HfO2 (Pbca) by DFT-PBEsol => reciprocal of the direction-averaged inverse hole effective mass 1.674 m₀
Nb₂Se₉ (C2/c, No. 15) by r2SCAN+D3(BJ) => reciprocal of the direction-averaged inverse hole effective mass 2.078 m₀
CO₂ (P4₂/mnm, No. 136), at 1.5 GPa by MVS (remark: doubtful) => reciprocal of the direction-averaged inverse hole effective mass 2.460 m₀
CsPdO₆Cl (P312, No. 149) by DFT-PBEsol (remark: doubtful) => reciprocal of the direction-averaged inverse hole effective mass 4.801 m₀
orthorhombic GeS (Pnma), +3.6% shear strain between [100] and [010] by rev-vdW-DF2 => reciprocal of the direction-averaged inverse hole effective mass 0.447 m₀, energy relative to the unstrained structure 1.610 meV atom⁻¹, shearing stress 0.696 GPa; vs lab value: unstrained GeS (orthorhombic layered, Pnma): hole mass 2.44 m_e (along c, 77 K, ARPES)
LiCuZnHfS₄ (P222, No. 16), -1% uniaxial strain along [010] by DFT-r2SCAN => reciprocal of the direction-averaged inverse hole effective mass 1.485 m₀, energy relative to the unstrained structure 0.255 meV atom⁻¹, uniaxial stress (+ tensile, − compressive) -0.371 GPa
LaSH (P-6m2, No. 187) by LDA (VWN) => reciprocal of the direction-averaged inverse hole effective mass 0.408 m₀
Na₂BaSiSe₄ (I-42m, No. 121) by rVV10 => reciprocal of the direction-averaged inverse hole effective mass 0.990 m₀
Mg₂SiO₄ (P-3m1, No. 164), -0.8% biaxial strain in the (0001) plane by DFT-PBEsol => reciprocal of the direction-averaged inverse hole effective mass 3.272 m₀, energy relative to the unstrained structure 1.192 meV atom⁻¹, average in-plane normal stress (+ tensile, − compressive) -1.944 GPa
MgPb₄Zn₂Te₇ (Imm2, No. 44) by DFT-r2SCAN => reciprocal of the direction-averaged inverse hole effective mass 0.595 m₀
Sb₆MoO₁₂ (R-3, No. 148) by DFT (LDA) (remark: doubtful) => reciprocal of the direction-averaged inverse hole effective mass 1.236 m₀
Sr2TeI2 (R-3m) by r2SCAN+rVV10 => reciprocal of the direction-averaged inverse hole effective mass 0.668 m₀
Ga₂SSe₂ (C2/m, No. 12), on the lattice of Sc2SSe2 by TASK => reciprocal of the direction-averaged inverse hole effective mass 0.668 m₀
Pb₂LiCuS₂F₂ (P-4m2, No. 115), -2.4% biaxial strain in the (001) plane by DFT-PBEsol => reciprocal of the direction-averaged inverse hole effective mass 0.946 m₀, energy relative to the unstrained structure 6.725 meV atom⁻¹, average in-plane normal stress (+ tensile, − compressive) -2.580 GPa
C₂₆H₁₆O₂ (P2₁/c, No. 14), +1% biaxial strain in the (010) plane by r2SCAN+D3(BJ) => reciprocal of the direction-averaged inverse hole effective mass 1.982 m₀
alpha-quartz GeO2 (P3121), -3% uniaxial strain along [0001] by MGGAC (remark: doubtful) => reciprocal of the direction-averaged inverse hole effective mass 3.527 m₀